Formula  Space group  Case  experimental value  Theory  Remark  Cell volume per atom [Å³/atom]
RuNi3Ge2Si2  Amm2, No. 38  -  -  DFT-r2SCAN  -  13
barium antimonide BaSb3  P2_1/c, No. 14  -  -  PET-OMat-S (machine-learned potential)  -  37
wurtzite ZnO  P63mc  +1.2% biaxial strain in the (10-10) plane  unstrained ZnO (P63mc): volume = 11.90 Å³/atom (293 K, diffraction)  SCAN+rVV10  -  12
Y2TaMoCSi2  Cm, No. 8  -  -  DFT-PBEsol  -  18
Fe5Si  C2/m  spins ferromagnetic  -  DFT (LDA)  -  10
tantalum niobium nitride Ta3NbN5  Cm, No. 8  -  -  MACE-MPA-0 (machine-learned potential)  -  11
Ti3Mo4  I4/mmm  +1.6% biaxial strain in the (001) plane  -  DFT-HSE06  -  16
ordered Ge0.875Sn0.125  P-43m, No. 215  -  -  DFT-r2SCAN  -  24
magnesium mercury zinc telluride MgHg2Zn2Te5  C2, No. 5  -  -  PET-OMat-S (machine-learned potential)  -  33
francium silver chloride Fr2AgCl6  Fm-3m, No. 225  under 4.5 GPa  -  DFT-PBEsol  -  25
Ba2As2O7  C2/m, No. 12  -  -  DFT-HSE06  -  19
Ca4RuO6  R-3c  -2.4% uniaxial strain along [0001]  -  DFT-PBEsol  -  12
B2 TaRu  -  under 1.5 GPa  TaRu (Pm-3m) at ambient pressure: volume = 16.19 Å³/atom (diffraction)  r2SCAN-L  -  16
Sn2P3O10  Cm, No. 8  -  -  DFT-r2SCAN  -  13
Cs2SnBrCl3I2  Fmm2, No. 42  -  -  DFT-r2SCAN  -  38
Y4C3  I-43d  at 1.5 GPa  -  DFT-HSE06  -  17
Sc-Ir-Ni-Pt compound Sc2IrNi2Pt  C2/m, No. 12  -  -  DFT-PBEsol  -  15
hcp Mg  P63/mmc  +2% biaxial strain in the (0001) plane  unstrained Mg (P63/mmc): volume = 23.79 Å³/atom (diffraction)  EAM (force field)  -  23
magnesium aluminum niobium oxide Mg2AlNbO6  Fm-3m, No. 225  -  -  BEEF-vdW  -  11
C10H7F2N3O  P-1, No. 2  under 1.5 GPa  C10H7F2N3O (P-1) at ambient pressure: volume = 10.66 Å³/atom (294 K, diffraction)  r2SCAN+rVV10  -  9
ordered MnAl1.5Ga1.5  C222, No. 21  -1.2% biaxial strain parallel to (001)  -  DFT-HSE06  doubtful  16
zinc gallium tin antimonide ZnGaSnSb3  Imm2, No. 44  -  -  DFT-PBEsol  -  30
Nb5Ir  Cmmm  at 8 GPa  -  MACE-MPA-0 (machine-learned potential)  -  17
W-Co-Ag compound W2Co3Ag3  Amm2, No. 38  -  -  SevenNet-l3i5 (machine-learned potential)  -  15